Calculated properties

Ga2S2Te (space group I41md), -3% uniaxial strain along [100] by hybrid DFT (HSE06) → theoretical direct gap Eg,dir 2.988 eV
WC-type zirconium monotelluride by DFT (LDA) → electronic DOS in a window of about ±0.2 eV centered on the Fermi energy 0.140 states/eV per atom
MgCd₃Te₂S₂ (space group Fmm2) by hybrid DFT (HSE06) → maximum zone-centre phonon frequency ω_max of the modelled cell 311.8 1/cm, E_mix (ref. MgCd₃Te₄ and MgCd₃S₄, both I-42m) 42.19 meV per atom
corundum-type vanadium trioxide by BEEF-vdW → magnetization M 0.80 μB per atom
LaZrB₄ (space group P6/mmm) by PET-OMAD-S (machine-learned potential) → arithmetic mean of the Voigt and Reuss shear moduli 263.7 GPa, Young's modulus (Voigt–Reuss–Hill average) 563.7 GPa, elastic constant C11 625.3 GPa, elastic constant C12 149.3 GPa, elastic constant C13 -38.49 GPa, elastic constant C33 589.9 GPa
BI3 (space group P63/m) by HSE06+D3 → a 7.246 angstrom, c-axis length 7.698 angstrom, density ρ 3.715 g/cm3, average nearest-neighbor distance 2.112 angstrom, shortest bond length from B to its first coordination sphere 2.112 angstrom, first-shell B bond distance (max.) 2.112 angstrom [measured: a = 7, c = 7.46 Å (hexagonal, powder, Debye-Scherrer X-ray diffraction), density = 3.96 g/cm³ (298 K)]
Ag₂Ga₂SeSTe₂ (space group C2), +0.5% biaxial strain parallel to (001) by hybrid DFT (HSE06) → mean atomic volume 27.1 Å3/atom
Sr₂CaTe₃ (space group P-3m1) by DFT (PBEsol) → theoretical bandgap energy 1.47 eV
Na3OI (space group Pm-3m) by DFT (PBEsol) → formation enthalpy -1.34 eV per atom
CaAgGa₃ (space group I-4m2) by vdW-DF3-opt1 → electronic DOS in a window of about ±0.2 eV centered on the Fermi energy 0.348 states/eV per atom
SrAg2Se2 (space group P-3m1) by DFT (LDA) → θD^el 200.6 K
LiHg₂BSe₄ (space group I-4) by MACE-MPA-0 (machine-learned potential) → mean atomic volume 23.9 Å3/atom
Cd₃Mn₃S₂Se₄ (space group P-3m1) by PET-OMat-S (machine-learned potential) (remark: not the ground state) → arithmetic mean of the Voigt and Reuss shear moduli 30.13 GPa, Young's modulus (Voigt–Reuss–Hill average) 77.54 GPa, elastic constant C11 100.3 GPa, elastic constant C12 39.27 GPa, elastic constant C13 40.89 GPa, elastic constant C33 102.4 GPa
ordered GaP₀.₂₅As₀.₇₅ (space group P-4m2) by MN12-SX → theoretical bandgap energy 1.56 eV [measured: GaP0.25As0.75 (alloy, F-43m): band gap = 1.72 eV (film, photoluminescence)]
B₃N₂As (space group I-4m2), at a pressure of 7.5 GPa by PET-OMat-S+D3(BJ) (machine-learned potential) → directionally averaged lattice thermal conductivity κL at 300 K 113.2 W/m·K, in-plane (⊥ c) lattice thermal conductivity at 300 K 138.6 W/m·K, κl,avg (300 K, no isotope scattering) 119.3 W/m·K
TiNb₅N₃ (space group Cm) by hybrid DFT (HSE06) → electronic DOS in a window of about ±0.2 eV centered on the Fermi energy 0.262 states/eV per atom